Simulation summary

Task: estimate the LDA result for Ga4PAs3 (space group Cm).
Answer: theoretical widest band gap in the vicinity of the Fermi level 0.595 eV and theoretical highest occupied to lowest unoccupied eigenvalue gap 0.595 eV
Experimentally, Ga4PAs3 (alloy, F-43m) has a band gap of 1.72 eV (film, photoluminescence).

Q: What does RS-DDH give for Sb2Se2Te (space group R3m)?
A: The theoretical widest band gap in the vicinity of the Fermi level is 0.563 eV and the theoretical highest occupied to lowest unoccupied eigenvalue gap is 0.563 eV.